Formula & Symmetry & System & Method & Remark & Total magnetic moment per atom [Bohr magnetons per atom] & observed \\
\hline
ScFeO$_{3}$ & Amm2, No. 38 & - & HSE06 & not the ground state & 1.00 & - \\
AlB2-type manganese diboride & P6/mmm, No. 191 & - & LDA & - & 0.00 & saturation moment per atom 0.0833 μB (AlB2 type, bulk magnetic measurements) \\
TiHg & Pmma & - & r²SCAN & - & 0.68 & - \\
Ag$_{2}$MnZrSe$_{4}$ & Fmm2, No. 42 & - & HISS & - & 0.00 & - \\
Mn$_{3}$HgS$_{3}$Te & Pmm2, No. 25 & - & r²SCAN & not the ground state & 1.88 & - \\
Heusler TiCo$_{2}$Al & - & +2.4% biaxial strain in the (001) plane & r²SCAN & - & 0.25 & unstrained TiCo2Al (Fm-3m): saturation moment per atom 0.185 μB \\
Fr2MoAgI6 & Fm-3m & - & r2SCANh & - & 0.30 & - \\
CrPdFe$_{2}$Ni$_{2}$ & Imm2, No. 44 & - & GGA-PBEsol & not the ground state; doubtful: two programs disagree under PBEsol & 0.51 & - \\
Ag$_{2}$FeSnS$_{4}$ & Fmm2, No. 42 & - & HISS & - & 0.00 & - \\
BaCoS$_{2}$O$_{8}$ & C2/m, No. 12 & - & PBEsol+SOC & - & 0.25 & - \\
LaGdLu$_{2}$Co$_{4}$Si$_{4}$ & Imm2, No. 44 & - & PBEsol+SOC & - & 0.60 & - \\
Sc$_{3}$Zr$_{2}$TiCo$_{6}$ & Cmmm, No. 65 & - & TM & - & 0.30 & - \\
gallium ferrite & P6$_{3}$/mmc, No. 194 & - & r²SCAN & not the ground state & 1.00 & FeGaO3 (orthorhombic Pc2_1n, Pna21): saturation moment per atom 0.09 μB (ceramic, 5 K, vibrating sample magnetometry) \\
manganese carbodiimide & R-3m, No. 166 & - & WC & - & 0.00 & - \\
Ir$_{2}$CrGaO$_{8}$ & Immm, No. 71 & - & HSE06 & doubtful & 0.08 & - \\
Cs2AlVTe4 & C2 & - & PBEsol+SOC & - & 0.25 & - \\
CoPdAs & F-43m & on the lattice of RuPdAs & PBEsol+SOC & - & 0.05 & - \\
ordered Mg$_{1.5}$Zn$_{0.5}$CuO$_{3}$ & Pm, No. 6 & - & rVV10 & - & 0.00 & - \\
BaVZnF$_{6}$ & P312, No. 149 & - & r2SCAN+D3(BJ) & - & 0.33 & - \\
VCrO$_{2}$ & R-3m, No. 166 & on the lattice of VMoO2 & GGA-PBEsol & - & 0.75 & - \\
La$_{6}$IrO$_{12}$ & R-3, No. 148 & +1.6% uniaxial strain along [0001] & GGA-PBEsol & - & 0.16 & - \\
MnHfBr$_{6}$ & R-3, No. 148 & - & GGA-PBEsol & - & 0.00 & - \\
EuMn$_{2}$P$_{2}$ & P-3m1, No. 164 & - & HSE06 & - & 3.39 & - \\
Gd$_{3}$NiAg$_{2}$ & P4/mmm, No. 123 & - & r²SCAN & - & 3.74 & - \\
SrGdO$_{4}$ & Cm, No. 8 & on the lattice of SrLaO4 & GGA-PBEsol & doubtful: the cells may be in different spin or electronic states, so their differences needn't come from the stated change & 1.00 & - \\
MnRh & Pm-3m, No. 221 & - & GGA-PBEsol & - & 2.02 & - \\
LaFeCo$_{2}$ & C2/m, No. 12 & - & GGA-PBEsol & doubtful: it relaxed to a cell whose proportions differ from the given one's by over 8% & 0.75 & - \\
TiFeCoSi & F-43m & +1.5% biaxial strain in the (001) plane & vdW-DF & - & 0.25 & unstrained TiFeCoSi (F-43m): saturation moment per atom 0.3108 μB (magnetometry) \\
LuMgTi4Co6 & I4/mmm & - & PBEsol+SOC & - & 0.23 & - \\
MnHfF$_{6}$ & Fm-3m, No. 225 & - & r²SCAN & - & 0.62 & - \\
MnNi2Zn4 & R-3m & - & WC & - & 0.54 & - \\
1T-manganese diselenide & P-3m1, No. 164 & +2.25% biaxial strain in the (0001) plane & r²SCAN & - & 1.02 & MnSe2 (P-3m1): saturation moment per atom 1.3 μB (monolayer, film, approximate, MBE-grown on GaSe-seeded GaAs) \\